First-principles data

| compound | symmetry | observed | method | remark | result |
|---|---|---|---|---|---|
| KBaCo2O4 | I-4 | - | r2SCAN+U | - | enthalpy of formation -1.75 eV/atom |
| lanthanum molybdenum oxide LaMoO3 | Pnma | - | r2SCAN+U+rVV10 | - | enthalpy of formation -2.98 eV/atom |
| CoPa2O6 | Pbcn | - | r2SCAN+U | the magnetic order is undecided | maximum magnetic moment on an individual atom 2.59 Bohr magnetons; μ_0M 0.00 T; energy advantage of parallel spin alignment over the best alternative arrangement -1 meV per magnetic atom |
| aluminum vanadium oxide AlV2O5 | Fdd2 | - | r2SCAN+U | - | largest altermagnetic band splitting 0.57 eV; average AM spin splitting 0.124 eV; energy by which the lowest altermagnetic ordering is favored over its best non-AM competitor 0.6 meV per magnetic atom |
| lanthanum niobium rhenium nitride La2NbReN6 | R3 | - | r²SCAN | - | atomic volume 13.2 A^3/atom |
| clausthalite (PbSe) | - | volume = 28.45 Å³/atom (120 K, diffraction) | r2SCAN+rVV10 | - | atomic volume 28.9 A^3/atom |
| barium cobalt oxide BaCoO2 | P3121 | volume = 16.62 Å³/atom (diffraction) | r2SCAN+U | - | atomic volume 16.8 A^3/atom |
| GaH6O6V | P1 | - | r2SCAN+U+rVV10 | - | enthalpy of formation -1.54 eV/atom |
| strontium manganese palladium antimonide Sr2Mn2PdSb4 | P4mm | - | GGA-PBE | - | maximum magnetic moment on an individual atom 3.68 Bohr magnetons; μ_0M 0.00 T; magnitude of the spin polarization at the Fermi level 0.0 %; energy advantage of parallel spin alignment over the best alternative arrangement -250 meV per magnetic atom |
| La-Au-Sn compound LaAuSn | F-43m | - | r²SCAN | - | optical dielectric constant calculated with r2SCAN 25.07 |
| potassium lanthanum niobium oxide KLaNb2O7 | Amm2 | - | HSE | - | computed E_g 3.04 eV |
| B48Mg3S17Si7 | P1 | - | a learned potential, on a structure that the potential relaxed and DFT didn't | - | MLIP-relaxed volume (no DFT relaxation) 12.00 A^3/atom; formation energy from a machine-learning potential on its own relaxed structure without DFT relaxation -0.367 eV/atom; MLP-predicted formation energy with respect to competing phases for a structure relaxed by the MLP only, without DFT 85 meV per atom |
| vanadium chromium aluminum carbide V3Cr2Al2C3 | R-3m | - | r²SCAN | - | G 123 GPa; modulus of elasticity 294 GPa |
| TlBiF4 | P4/mmm | - | r²SCAN | - | crystallographic density D_x 7.70 g/cm^3; energy relative to the most stable decomposition products 39 meV per atom; cohesive energy of the solid 3.67 eV/atom |
| K2MnI4 | P21/m | - | r2SCAN+rVV10 | - | maximum magnetic moment on an individual atom 4.40 Bohr magnetons; μ_0M 0.00 T; energy advantage of parallel spin alignment over the best alternative arrangement -2 meV per magnetic atom |
| PdPtS2 | Pmmm | - | rev-vdW-DF2 | - | enthalpy of formation -0.41 eV/atom |